DFT results

MoSi2-type Au₂Al
functional: PBEsol
density: 14.46 g/cm³
mean distance to the nearest neighbour: 2.723 Å
lattice constant a: 3.329 Å

orthorhombic Ge₂S₂TeSe (No. 26)
functional: r2SCAN+D3(BJ)
volume: 22.9 Å³ per atom

palmierite-type Ba3Nb2O8 (R-3m), +1% biaxial strain in the (0001) plane
functional: HSE06+BSE
binding energy of the lowest direct exciton: 1.214 eV
energy of the lowest bright exciton: 5.074 eV
refractive index at 589 nm with excitons: 1.986

rhombohedral Co₅In₂Ni (No. 160)
functional: r2SCAN
volume: 13.6 Å³ per atom

triclinic C₆H₈B₂O₄ (No. 2), biaxial ε∥ = -1.2%, (010) plane
functional: HSE06+D3
lattice constant a: 4.857 Å
lattice constant b: 5.355 Å
lattice constant c: 7.173 Å
density: 1.551 g/cm³
mean distance to the nearest neighbour: 1.102 Å
shortest distance from B to its first shell of neighbours: 1.364 Å
experiment: C6H8B2O4 (P-1): a = 4.989, b = 5.305, c = 7.368 Å (293 K, X-ray diffraction, on the paper's own axes)

rhombohedral Mn₂Ni₃ (No. 166)
functional: MS-PBEl
spin polarisation near the Fermi level: -24.64 %

orthorhombic HfV₂C (No. 63)
functional: MACE-MPA-0 (machine-learned potential)
lowest optical phonon at the zone centre (negative if imaginary): 94.75 cm⁻¹

cinnabar-type HgSe, under +1.2% shear between [11-20] and [1-100]
functional: optB88-vdW
computed smallest direct gap: 0.794 eV
experiment: unstrained HgSe (F-43m): band gap 0.0 eV (zero-gap material)

tetragonal SrMg₂Ir₄Si₄ (No. 121), under uniaxial strain of -1% in the [100] direction
functional: PET-MAD-S 1.6 (machine-learned potential)
energy relative to the unstrained cell: 1.158 meV/atom
uniaxial stress, positive in tension: -1.978 GPa

cubic Ni₂GeO₄ (No. 227), under uniaxial strain of -3% in the [110] direction
functional: HSE06
largest spin moment on one atom: 1.709 μB
energy relative to the unstrained cell: 7.354 meV/atom
uniaxial stress, positive in tension: -7.790 GPa
experiment: unstrained Ni2GeO4 (spinel, Fd-3m): ordered moment 2.2 μB (for Ni, neutron diffraction)

tetragonal Zr₂Nb₂FeCo (No. 90)
functional: PET-OMat-S (machine-learned potential)
energy of formation: -0.12 eV per atom

MnCo2Al (Pm-3m)
functional: r2SCAN
energy of formation: -0.34 eV per atom
experiment: MnCo2Al (alloy, Pm-3m): formation enthalpy -110.4 kJ/mol (298 K, high-temperature direct synthesis calorimetry)